First-principles data

potassium telluride [Fm3̄m, #225], [001] axis strained uniaxially by +2% by HSE06@PBE -> computed smallest direct gap 2.865 eV
rock-salt strontium telluride, [001] axis strained uniaxially by -1% by DFT (LDA) -> computed band gap 1.52 eV; vs observed: unstrained SrTe (Fm-3m): smallest direct gap 3.6 eV (optical spectroscopy)
ScAu2Al [Fm-3m] by PET-OMAD-S (machine-learned potential) -> volume 17.2 Å³ per atom
RuNbCN [R3m, #160] by PET-OMat-S (machine-learned potential) -> lowest optical phonon at the zone centre (negative if imaginary) 157.3 cm⁻¹
yttrium sulfide fluoride [R3̄m, #166] by PBE0@PBE -> computed band gap 5.04 eV
boron nitride [F4̄3m, #216], at 8 GPa by DFT-HSE06 -> computed smallest direct gap 10.64 eV; vs observed: BN (hexagonal (layered), P63/mmc): smallest direct gap 6.42 eV (film, 300 K, photocurrent excitation spectroscopy)
BaAgBi [P63/mmc] by PET-OMAD-S (machine-learned potential) -> shear modulus (Hill average) 22.60 GPa, Young's modulus (Hill average) 55.99 GPa, elastic constant C11 87.31 GPa, elastic constant C12 28.93 GPa, elastic constant C13 19.95 GPa, elastic constant C33 38.60 GPa
Hf₂TiCN₂ [P3̄m1, #164] by PW91 -> density of states within about 0.2 eV of the Fermi level 0.338 states/eV per atom
cesium peroxide [Immm, #71], (001) plane strained biaxially by +2.4%, remaining dimensions unchanged by HSE06@PBE -> computed band gap 3.25 eV
LaAuGe [P6₃mc, #186] by DFT-PBE -> volume 24.1 Å³ per atom; vs observed: volume 23.45 Å³/atom (diffraction)
YScGaN₃ [P3m1, #156], at the lattice parameters of YScInN₃ by DFT-PBEsol -> mean distance to the nearest neighbour 2.297 Å, mean distance from the Ga site to its 6 nearest neighbours 2.272 Å
TiWMoNi [F-43m] by DFT-r2SCAN (remark: without LO-TO splitting) -> highest zone-center phonon 258 cm⁻¹